Calculated properties

## ordered Mg0.5Cd0.5In2O4 [F-43m, #216], -3% [110] uniaxial strain, lateral dimensions fixed
DFT-PBEsol results
average nearest-neighbor distance ⟨dNN⟩: 2.107 Å
distance from oxygen to the closest atom in its first coordination shell: 2.029 Å
maximum first-shell bond length around oxygen: 2.199 Å

## ordered MoSSe0.5Te0.5 [P3m1, #156]
LAK results
calculated minimum vertical band gap: 0.429 eV

## BiSbSe2Te, sheet, +2% biaxial strain in its plane
MACE-MPA-0 (machine-learned potential) results
remark: without LO-TO splitting
ω_max(Γ): 189 1/cm

## ordered Mg0.75Zn0.25O [Pm-3m, #221]
DFT-PBEsol results
volume per atom: 9.4 Å^3/atom

## EuSnN2 [P3m1, #156], (10-10)-plane biaxial strain: -3%, cell clamped out of plane
DFT-PBE results
average nearest-neighbor distance ⟨dNN⟩: 2.137 Å
distance from europium to the closest atom in its first coordination shell: 2.286 Å
maximum first-shell bond length around europium: 2.446 Å

## K10N3Cl [P-6m2, #187]
PW91 results
N(E) within ~0.4 eV of EF: 0.432 states/eV per atom

## CoNiCu2 [Imm2, #44], uniaxially strained by +3% along [001]
EAM (force field) results
strain energy per atom: 5.333 meV atom⁻¹
uniaxial stress (+ tensile, − compressive): 4.696 GPa

## CaCu5-type LaCo5, under 3 GPa
DFT-PBEsol results
magnetization M: 1.11 μB per atom
measured: LaCo5 (CaCu5 type, P6/mmm) at ambient pressure: saturation moment per atom = 1.18 μB

## TiNbRh4 [F-43m]
DFT (LDA) results
N(E) within ~0.2 eV of EF: 1.435 states/eV per atom

## MgO [F-43m, #216]
SevenNet-0+D3(BJ) (machine-learned potential) results
formation energy from the elements: -2.71 eV per atom
measured: MgO (Fm-3m): formation enthalpy = -601.7 kJ/mol (298 K, Kubaschewski thermochemical tables)

## In2Cr4O9 [Pbam, #55]
DFT-r2SCAN results
magnetization M: 0.67 μB per atom

## ordered BaHf0.5Zr0.5O3 [P4/mmm, #123], under 6 GPa
DFT-PBE results
remark: doubtful
hole effective mass (harmonic mean over directions): 1.234 m_e

## Sr2TiZrO6 [I4/m]
r2SCANh results
calculated minimum vertical band gap: 3.909 eV

## HfSnO4 [P-4m2]
DFT-PBE results
remark: without LO-TO splitting
ω_max(Γ): 666 1/cm

## TiVB [Pnma, #62]
DFT-PBE results
unit cell dimension a: 5.942 Å
b: 3.267 Å
lattice parameter c: 7.273 Å

## hexagonal close-packed Y, under 8 GPa
PET-MAD-S 1.6 (machine-learned potential) results
volume per atom: 27.6 Å^3/atom
measured: Y (P63/mmc) at ambient pressure: volume = 33.79 Å³/atom (diffraction)

## LiCdF3 [Pm-3m, #221]
LDA (VWN) results
remark: doubtful
hole effective mass (harmonic mean over directions): 1.005 m_e

## GdZnPO [R-3m], -0.5% uniaxial strain along [1-100]
DFT-PBEsol results
maximum local spin moment: 6.762 μB
strain energy per atom: 0.233 meV atom⁻¹
uniaxial stress (+ tensile, − compressive): -0.816 GPa

## orthorhombic BiNbO4
DFT-r2SCAN results
formation energy from the elements: -2.31 eV per atom

## HfNiSb [Pnma, #62]
DFT-PBE results
volume per atom: 17.7 Å^3/atom

## Mg3Se2Te [P3m1, #156], biaxially strained by +1.5% in the (0001) plane
DFT-PBEsol results
unit cell dimension a: 4.396 Å
lattice parameter c: 20.63 Å
ρ_calc: 3.449 g/cm³
average nearest-neighbor distance ⟨dNN⟩: 2.611 Å
distance from magnesium to the closest atom in its first coordination shell: 2.575 Å
maximum first-shell bond length around magnesium: 2.804 Å

## InMnNb2O8 [C2/c, #15]
PBE+U results
unit cell dimension a: 9.637 Å
b: 11.70 Å
lattice parameter c: 5.128 Å
β (conventional cell): 91.60 deg

## ordered SnS0.75Se0.25 [Cmmm, #65], biaxially strained by +2.25% in the (001) plane
DFT-PBEsol results
calculated band gap: 0.00 eV
measured: SnS0.75Se0.25 (alloy, orthorhombic, Pnma): smallest direct gap = 1.2 eV (film, UV-Vis transmission)

## PbSi2CGe2 [P3m1, #156], using the SnSi2CGe2 cell parameters
DFT-PBEsol results
average nearest-neighbor distance ⟨dNN⟩: 2.204 Å
mean Pb-site bond distance (CN = 4): 2.618 Å